According to DFT-r2SCAN, tetragonal Li4 Na5 S12 Ta3 (I-42m) has a V/N of 24.9 Å³ per atom.

At the DFT-r2SCAN level, monoclinic Ba1 Mg3 S4 (Pm) shows a V/N of 26.8 Å³ per atom.

According to DFT-r2SCAN, pyrite-type ZnSe2 has a V/N of 20.9 Å³ per atom.

According to r²SCAN+rVV10, tetragonal Cl4 Na2 Pd1 (P4/mmm) has a V/N of 23.1 Å³ per atom. In experiments on Cl4 Na2 Pd1 (P4/ncc), the volume is 24.56 Å³/atom (diffraction).

According to DFT-r2SCAN, tetragonal Ge1 Na3 Ni1 Sr1 (P4/nmm) has a V/N of 30.5 Å³ per atom.

At the r²SCAN+D4 level, δ-Cd(IO3)2 shows a V/N of 15.6 Å³ per atom. Experimentally, Cd(IO3)2 (P212121) has a volume of 15.86 Å³/atom (diffraction).

According to DFT (LDA), hexagonal Ag3 Hg2 Y3 (P-62m) has a V/N of 22.1 Å³ per atom.

At the DFT-r2SCAN level, rhombohedral C2 Nb3 S1 (R3m) shows a V/N of 12.7 Å³ per atom.